With SCAN0, we obtain for Ga$_{2}$Te$_{5}$ in I4/m a calculated energy gap of 2.36 eV. Experiment gives Ga2Te5 (I4/m) a smallest direct gap of 1.36 eV (film, optical absorption corrected for scattering).
With DFT-PBEsol, we obtain for HfNbSiN in R3m an elastic stiffness constant C$_{13}$ of 170.7 GPa, an elastic stiffness constant C$_{33}$ of 247.1 GPa, an elastic stiffness constant C$_{44}$ of 87.54 GPa, a Drude plasma energy ħω_p averaged over directions of 4.087 eV, an in-plane Drude plasma frequency of 4.320 eV and a bare c-axis plasma frequency ω$_{p}$,c of 3.576 eV.
Calculations on Ga3SbN2 in Cmc21 with DFT-HSE06 yield a cell volume per atom of 15.6 Å^3/atom.
Calculations on BaAl$_{2}$S$_{4}$ in I422 with mTASK (remark: doubtful) yield a hole effective mass (harmonic mean over directions) of 2.037 m0.
With MACE-MPA-0 (machine-learned potential), we obtain for BaNi$_{3}$Li$_{2}$ in P6/mmm a cell volume per atom of 16.8 Å^3/atom.
With DFT-PBEsol, we obtain for Sc$_{2}$S$_{3}$ in C2/m a frequency of the lowest Γ-point optical mode (negative values denote imaginary frequencies) of 80.50 1/cm.
With DFT-HSE06, we obtain for LaYCN$_{2}$O$_{2}$ in P3m1 (pressurized to 10 GPa) (remark: without LO-TO splitting) a maximum zone-center phonon frequency (no LO-TO splitting) of 2211 1/cm.
With DFT-r2SCAN, we obtain for NiRh2 in Immm a density of electronic states g(E) within roughly 0.2 eV on either side of the Fermi level of 1.633 states/eV per atom, a mean Fermi speed of 2.802 10⁵ m/s, a Drude plasma energy ħω_p averaged over directions of 6.106 eV and an orientation-averaged ρλ product of 4.981 10⁻¹⁶ Ω m².
With SCAN, we obtain for body-centered tetragonal In a calculated energy gap of 0.00 eV. Experiment gives In (I4/mmm) a band gap of 0 eV (a metal, no gap).
Calculations on CsYSe$_{2}$ in R$\bar{3}$m with HSE03 yield a calculated energy gap of 2.49 eV.
With DFT-r2SCAN, we obtain for K$_{2}$Ca$_{2}$AsP in P$\bar{4}$m2 a frequency of the lowest Γ-point optical mode (negative values denote imaginary frequencies) of 71.17 1/cm, a mean high-frequency relative permittivity of 5.247 and a n$_{avg}$ (long-wavelength limit, mean over directions) of 2.291.
Calculations on Al2GaInP2Sb2 in P2 (-1.2% biaxial strain in the (001) plane) with DFT-HSE06 yield a frequency of the lowest Γ-point optical mode (negative values denote imaginary frequencies) of 60.75 1/cm.
Calculations on RbMgInCl$_{6}$ in P312 with DFT-r2SCAN yield a calculated energy gap of 4.51 eV.
Calculations on Mg$_{4}$ZnTe$_{5}$ in R3m with DFT-r2SCAN yield a cell volume per atom of 32.7 Å^3/atom.
Calculations on Ba$_{3}$Y$_{2}$S$_{6}$ in I4/mmm with DFT (LDA) yield a CBM effective mass of 0.96 m0.
Calculations on V$_{5}$Si in Cmmm (pressurized to 3 GPa) with HISS yield a calculated energy gap of 0.00 eV.